Calculations on AlAg [Pm] ((001) biaxial strain, ε∥ = +3%, ε⊥ = 0) with LDA yield a calculated electronic band gap of 0.0 eV.

Calculations on InGaSnO5 [P2/m] (-4.5% biaxial strain in the (001) plane) with HSE06 yield a calculated electronic band gap of 3.1 eV.

Calculations on rutile-type cobalt fluoride (at the lattice parameters of MnF2) with HSE06 yield a calculated electronic band gap of 5.1 eV.

With GW (G0W0@PBE), we obtain for SnTiO4 [I-4m2] a calculated electronic band gap of 3.9 eV.

Calculations on AlInMgO4 [Imma] (-0.75% equibiaxial strain in (001)) with PBEsol yield a calculated electronic band gap of 2.7 eV.

With RPBE, we obtain for cubic STO a calculated electronic band gap of 1.8 eV. Experimentally, it has a band gap of 3.3 eV (perovskite).

With r2SCAN, we obtain for HfZrSe4 [P21/m] (-2% uniaxial strain along [100]) a calculated electronic band gap of 1.0 eV.

Calculations on Cd5SnO6 [P31m] with PBEsol+D3(BJ) yield a calculated electronic band gap of 0.0 eV.

With PBE+D3(BJ), we obtain for PtHfS4 [P2/m] (+0.8% equibiaxial strain in (001)) a calculated electronic band gap of 0.7 eV.

Calculations on ordered PdSe0.75S1.25 [R3] with PW91 yield a calculated electronic band gap of 0.0 eV.

Calculations on ordered In0.25Sc0.75N [Pmm2] with PBEsol0 yield a calculated electronic band gap of 3.0 eV.

Calculations on L12 GaPt3 with PBE+rVV10L yield a calculated electronic band gap of 0.0 eV.

With PBE, we obtain for GaAl3O6 [Cm] a calculated electronic band gap of 3.7 eV. When GaAl3O6 (alloy, R-3c) is measured, the band gap is 7.88 eV (film, XPS energy-loss onset).

Calculations on Cd2SeTe [P3m1] (-2% uniaxial strain along [1-100]) with HSE06 yield a calculated electronic band gap of 0.7 eV.

With HSE06@PBE, we obtain for a freestanding sheet of platinum diselenide (PtSe2) a calculated electronic band gap of 1.8 eV.

Calculations on cubic BaTiO3 [Pm-3m] (+0.5% uniaxial strain along [110]) with PBEsol yield a calculated electronic band gap of 1.8 eV. In the lab, unstrained BaTiO3 (Pm-3m) shows a band gap of 3.41 eV (thermal gap from high-temperature equilibrium conductivity (above 600 C), conductivity minimum vs PO2).

With HSE06@PBE, we obtain for CdSiAs2 [I-42d] (on the lattice of ZnSiAs2) a calculated electronic band gap of 1.9 eV. In experiments on unstrained CdSiAs2 (chalcopyrite, I-42d), the band gap is 1.55 eV (at Γ).

Calculations on ordered Ba0.5Sr0.5ZrO3 [Imm2] with r2SCAN yield a calculated electronic band gap of 4.0 eV.

With optB86b-vdW, we obtain for VMoS2Te2 [P-6m2] a calculated electronic band gap of 0.0 eV.

Calculations on indium nitride (InN) (ε_[0001] = +2.4%, uniaxial) with HSEsol yield a calculated electronic band gap of 0.6 eV. As measured, unstrained InN (P63mc) has a band gap of 0.7 eV (approximate).

With HSE06, we obtain for half-Heusler CoTiAs (at a pressure of 10 GPa) a calculated electronic band gap of 1.9 eV.

Calculations on Sn3S2Se [P-3m1] (sheared by +1.8% between the [0001] and [1-100] axes) with PBEsol yield a calculated electronic band gap of 0.0 eV.

With HSE06@PBE, we obtain for ordered Sn0.5Ge0.5S [Pmc21] a calculated electronic band gap of 1.4 eV.

With GFN1-xTB (tight binding), we obtain for Si4C3Ge [P3m1] (at a pressure of 1.5 GPa) a calculated electronic band gap of 0.0 eV.

With LDA, we obtain for NbVSe4 [P-6m2] a calculated electronic band gap of 0.0 eV.

Calculations on AlGa2P3 [P3m1] (+1% equibiaxial strain in (0001)) with GW (G0W0@LDA) yield a calculated electronic band gap of 2.1 eV.

With PBE0, we obtain for Ge2HfN4 [P21/m] a calculated electronic band gap of 3.6 eV.

Calculations on ordered Ge0.5Si0.5O2 [C2] (C2 ordering, 12% unlike pairs) with vdW-DF-C09 (remark: doubtful: the cells may differ in a second way, such as a distortion that only some of them made, so their differences needn't come from the stated change) yield a calculated electronic band gap of 3.5 eV.

Calculations on half-Heusler PtScSb with GW (G0W0@PBEsol) yield a calculated electronic band gap of 0.8 eV.

With r2SCAN, we obtain for manganese orthotellurate (Mn3TeO6) [R-3] (-1.5% equibiaxial strain in (11-20)) (remark: not the ground state) a calculated electronic band gap of 0.6 eV. Experimentally, unstrained Mn3TeO6 (R-3) has a band gap of 2.6 eV (powder, UV-vis diffuse reflectance).

Calculations on HfO2 [P42/nmc] (+1.5% biaxial strain in the (110) plane) with revPBE yield a calculated electronic band gap of 4.6 eV. As measured, unstrained HfO2 (P21/c) has a band gap of 5.9 eV.

Calculations on Cu3TeS3Cl [R3m] (-0.8% equibiaxial strain in (10-10)) with r2SCAN0 yield a calculated electronic band gap of 2.6 eV.